First-principles data

Task: estimate the r2SCAN+D3(BJ) result for a sheet of Bi2Sb2SeTe2S3 (remark: doubtful).
Answer: electron affinity (EA) 4.92 eV

Q: What does PBEsol+D3(BJ) give for a neutral magnesium monovacancy in a sheet of SnMg₂Br₆ (27 atoms/cell)?
A: The electron affinity (EA) is 5.74 eV.

Task: estimate the PBE+D3(BJ) result for In₂NP(11-20) surface (No. 156) (7.6 Å slab).
Answer: electron affinity (EA) 4.55 eV

Q: What does DFT (PBEsol) give for the (100) surface of SnGeO4 (Cmmm) (6.5 Å film)?
A: The electron affinity (EA) is 7.02 eV.

Task: estimate the optB88-vdW result for a thin film exposing the (110) face of cadmium telluride (approx. thickness 14 Å, Se instead of the outermost Te).
Answer: electron affinity (EA) 4.42 eV

Q: What does DFT (PBE) give for GaInAsSb(11-20) surface (No. 156) (4.4 Å slab)?
A: The electron affinity (EA) is 3.64 eV.

Q: What does DFT (PBEsol) give for a thin film exposing the (10-10) face of cadmium selenide (approximately 11 Å thick)?
A: The electron affinity (EA) is 4.55 eV.

Task: estimate the DFT-LDA result for a two-dimensional (2D) nanosheet of 2H-tungsten ditelluride (3-layer slab).
Answer: electron affinity (EA) 3.97 eV

Q: What does r2SCAN meta-GGA give for titanium dioxide-II(100) surface (11.3 Å slab)?
A: The electron affinity (EA) is 5.20 eV.
As measured, TiO2 (phase not stated) has an electron affinity of 4 eV.

Task: estimate the HSE06@PBE result for zinc-blende tin carbide(110) surface (H-passivated thin film, t = 8.9 Å).
Answer: electron affinity (EA) 2.43 eV

Q: What does DFT (PBE) give for the (11-20) surface of InAlCTe (R3m) (7.2 Å film)?
A: The electron affinity (EA) is 4.18 eV.

Q: What does DFT (PBE) give for In₂Sc₃N₅(010) surface (No. 71) (9.1 Å slab)?
A: The electron affinity (EA) is 3.11 eV.

Task: estimate the DFT-LDA result for the (110) surface of fluorite CdF2 (Fm-3m) (9.4 Å film).
Answer: electron affinity (EA) 4.74 eV
In the lab, CdF2 (fluorite, Fm-3m) shows an electron affinity of 4 eV (single crystal, photoemission yield).

Q: What does vdW-DF-C09 give for a two-dimensional (2D) nanosheet of tetragonal tin monoxide (4-layer slab)?
A: The electron affinity (EA) is 3.88 eV.
Experimentally, SnO (P4/nmm) has an electron affinity of 3.8 eV (printed film about 4 nm thick, UPS).

Task: estimate the DFT (PBE) result for BaSeS(010) surface (No. 9) (9.8 Å slab).
Answer: electron affinity (EA) 3.09 eV

Q: What does DFT (PBEsol) give for the (11-20) surface of wurtzite ZnSe (P63mc) (11.9 Å film)?
A: The electron affinity (EA) is 3.86 eV.
When ZnSe (F-43m) is measured, the electron affinity is 4.09 eV (300 K).

Task: estimate the DFT (PBEsol) result for silver aluminum telluride(11-20) surface (No. 156) (4.4 Å slab).
Answer: electron affinity (EA) 3.35 eV

Q: What does PBE+D3 give for Bi₂AlGa(11-20) surface (No. 156) (4.5 Å slab)?
A: The electron affinity (EA) is 3.62 eV.

Task: estimate the r2SCAN meta-GGA result for the (11-20) surface of SnPbSTe (R3m) (8.8 Å film).
Answer: electron affinity (EA) 3.48 eV

Q: What does PBEsol+D3(BJ) give for a two-dimensional (2D) nanosheet of thallium(I) oxide (No. 166) (2-layer slab)?
A: The electron affinity (EA) is 3.73 eV.

Task: estimate the DFT (PBEsol) result for Sc₃Y₂N₅(100) surface (No. 12) (9.5 Å slab).
Answer: electron affinity (EA) 2.80 eV

Task: estimate the r2SCAN+D3(BJ) result for a two-dimensional (2D) nanosheet of indium sulfide (No. 166) (3-layer slab).
Answer: electron affinity (EA) 5.86 eV

Q: What does DFT (PBE) give for wurtzite gallium nitride(10-10) surface (No. 186) (5.6 Å slab)?
A: The electron affinity (EA) is 3.91 eV.
Experiment gives it an electron affinity of 4.06 eV ((10-10) face, scanning tunnelling spectroscopy in vacuum).

Q: What does PBEsol+D3(BJ) give for Al₂InP₃(11-20) surface (No. 156) (6.0 Å slab)?
A: The electron affinity (EA) is 4.87 eV.

Task: estimate the DFT-LDA result for a thin film exposing the (010) face of HZO (~10 Å thick, indexed on the ordered crystal's axes, outermost O replaced by S).
Answer: electron affinity (EA) 4.90 eV

Q: What does DFT-LDA give for Al₂InSb₃(11-20) surface (No. 156) (6.6 Å slab)?
A: The electron affinity (EA) is 4.99 eV.

Q: What does r2SCAN+D3(BJ) give for AlInZnO₄(11-20) surface (No. 160) (8.2 Å slab)?
A: The electron affinity (EA) is 3.95 eV.

Task: estimate the rev-vdW-DF2 result for a two-dimensional (2D) nanosheet of Mo₂SeS₃ (No. 8) (2-layer slab) (remark: doubtful).
Answer: electron affinity (EA) 4.39 eV

Q: What does optB88-vdW give for a two-dimensional (2D) nanosheet of tungsten sulfoselenide (No. 164) (3-layer slab) (remark: doubtful)?
A: The electron affinity (EA) is 3.80 eV.

Task: estimate the SCAN result for a two-dimensional (2D) nanosheet of SnGeSSe₃ (No. 6) (2-layer slab) (remark: doubtful).
Answer: electron affinity (EA) 5.55 eV

Task: estimate the DFT (PBE) result for InLuO₃(100) surface (No. 12) (17.5 Å slab).
Answer: electron affinity (EA) 4.20 eV

Task: estimate the DFT (PBEsol) result for Mg₄S₂SeTe(11-20) surface (No. 156) (10.5 Å slab).
Answer: electron affinity (EA) 3.33 eV